Heusler MnNi2Sn (Fm-3m) was studied in PBE, where its heat of formation equals -0.16 eV per atom. Experimentally, it has a formation enthalpy of -119 kJ/mol, or -0.308 eV per atom (give or take 0.03, by high-temperature direct reaction calorimetry).